{"formula": "orthorhombic InCa2PN4", "sg": "Pmn2_1, no. 31", "xc": "LDA", "average volume per atom [Å³ per atom]": 13.7}
{"formula": "Ti2In4N", "sg": "P-3m1", "case": "no spin", "xc": "r2SCAN", "average volume per atom [Å³ per atom]": 19.3}
{"formula": "orthorhombic La2Sn5 intermetallic", "sg": "Cmmm, no. 65", "xc": "r²SCAN+rVV10", "average volume per atom [Å³ per atom]": 28.0, "experiment": "volume 27.70 Å³/atom (293 K, diffraction)"}
{"formula": "tetragonal zinc beryllium sulfide (Zn3BeS4)", "sg": "I-42m, no. 121", "xc": "r²SCAN+rVV10", "average volume per atom [Å³ per atom]": 18.0}
{"formula": "cubic iron nitride (Fe8N)", "sg": "Fm-3m, no. 225", "xc": "r2SCAN", "average volume per atom [Å³ per atom]": 11.4}
{"formula": "CaPt2AlSi", "sg": "P4/nmm", "xc": "r2SCAN", "average volume per atom [Å³ per atom]": 17.9}
{"formula": "orthorhombic Hf2Ni3Al5 intermetallic", "sg": "Cmc2_1, no. 36", "xc": "r2SCAN", "average volume per atom [Å³ per atom]": 14.8}
{"formula": "MgZn4Te5", "sg": "I-4", "xc": "r²SCAN+rVV10", "average volume per atom [Å³ per atom]": 29.1}